Calculated properties

formula & symmetry & system & functional & remark & net magnetic moment μ [μB per atom] & observed \\
\hline
HfFe$_{5}$ & F$\bar{4}$3m & +2.4% [110] uniaxial strain & PBEsol & - & 1.69 & - \\
Co$_{2}$Ir$_{2}$Ni & Cm & - & HSE06 & - & 1.29 & - \\
Co$_{2}$Pt$_{8}$ZnCd & I4/mmm & at 5 GPa & PBEsol & - & 0.44 & - \\
monoclinic nickel(II) tungstate & - & biaxially strained by +3% in the (100) plane & r²SCAN & not the ground state & 0.33 & - \\
tetragonal Fe2B & I4/mcm & - & HSE06 & - & 1.78 & saturation moment per atom 1.28 μB (Al2Cu type, bulk magnetic measurements) \\
Sn$_{3}$VS$_{7}$Te & P3m1 & same cell size and shape as Sn$_{3}$ZrS$_{7}$Te & BEEF-vdW & doubtful: it relaxed to a cell whose proportions differ from the given one's by over 8% & 0.10 & - \\
TiNbO$_{4}$ & I$\bar{4}$m2 & +2% [001] uniaxial strain & HSE06 & - & 0.16 & - \\
VInSbF$_{6}$ & P3 & biaxially strained by +2% in the (0001) plane, cell otherwise fixed & PBEsol+U+SOC & - & 0.33 & - \\
MoRh$_{2}$Al & I4/mmm & - & PBEsol & - & 0.05 & - \\
Fe6BGe2 & P-62m & - & HSE06 & doubtful: the cells may be in different spin or electronic states, so their differences needn't come from the stated change & 1.79 & - \\
iron(III) oxide (Fe$_{2}$O$_{3}$) & R$\bar{3}$c & - & BEEF-vdW & - & 0.40 & saturation moment per atom 0.002 μB (α (hematite), in a saturating field, along perpendicular to [111], weak ferromagnetic moment of canted antiferromagnet) \\
VS & Cm & on the lattice of NbS & r²SCAN & - & 0.98 & - \\
Ta5Fe & P4/mmm & +2.4% biaxial strain in the (100) plane & HSEsol & - & 0.07 & - \\
Nb$_{2}$MoCo & P4/mmm & +1.2% [001] uniaxial strain & r²SCAN & - & 0.34 & - \\
Mg$_{2}$YFe$_{2}$ & I4/mmm & - & r2SCAN+rVV10 & - & 0.82 & - \\
Ta$_{2}$MnFeRu$_{4}$ & I4/mmm & - & HSE06 & - & 1.13 & - \\
Sc4HfTiIn6 & I4/mmm & +2.25% biaxial strain in the (001) plane & LDA & - & 0.00 & - \\
CrSn$_{2}$ & P6$_{2}$22 & - & AM05 & not the ground state & 1.16 & - \\
D019 Fe$_{3}$Sn & P6$_{3}$/mmc & - & BLYP & - & 1.77 & net moment 1.7 μB/atom (at 2 K, by SQUID magnetometry, on a single crystal) \\
Fe$_{5}$Si & Cmmm & - & PBEsol & doubtful: it relaxed to a cell whose proportions differ from the given one's by over 8% & 1.36 & - \\
Hf$_{2}$VTiN$_{4}$ & Pmm2 & same cell size and shape as Hf$_{2}$ZrTiN$_{4}$ & optB86b-vdW & - & 0.14 & - \\
Al$_{3}$W$_{2}$V & P4/mmm & same cell size and shape as Ta$_{3}$W$_{2}$V & PBEsol & - & 0.31 & - \\
Ba2LaRuO6 & R-3 & -1% uniaxial strain along [11-20] & WC & not the ground state & 0.30 & - \\
Fe$_{2}$Co & Fd$\bar{3}$m & - & HSE06 & - & 2.56 & - \\
TaFeCoSi & F$\bar{4}$3m & - & HISS & - & 0.50 & - \\
α-cobalt & P6$_{3}$/mmc & - & PBEsol+SOC & - & 1.58 & saturation moment per atom 1.72 μB (bulk) \\
NiPt & R-3m & on the lattice of RuPt & PBEsol & - & 0.51 & unstrained Ni0.5Pt0.5 (alloy, Fm-3m): saturation moment per atom 0.22 μB (average moment per atom) \\
CoMnO$_{3}$ & R3 & - & HSE06 & doubtful: the result may owe much to the strain of another method's geometry & 0.40 & CoMnO3 (ilmenite, R-3): saturation moment per atom 0.144 μB (extrapolated to 0 K and infinite field) \\
MnSnS4 & P2/m & +4.5% shear strain between [010] and [001] & rev-vdW-DF2+SOC & - & 0.49 & - \\
CoPdCu$_{2}$N & P4/mmm & biaxially strained by -4.5% in the (001) plane & PBEsol & - & 0.30 & - \\
1T-vanadium disulfide & P$\bar{3}$m1 & +2.4% [11$\bar{2}$0] uniaxial strain & r2SCAN+D3(BJ) & - & 0.33 & - \\
CdI2-type vanadium diiodide & - & -1.5% [1$\bar{1}$00] uniaxial strain & r2SCAN+rVV10 & - & 1.00 & - \\